Experiment gives BiPO4 (P21/c) an optical gap of 3.8 eV (from a Tauc plot for an indirect gap, at an unstated temperature, by diffuse reflectance, on a powder). When the (001) surface plane of orthorhombic BiPO4 [Cmcm] (film 3.6 angstroms in thickness) is calculated with HSE06@PBE, the calculated band gap is 4.5 eV.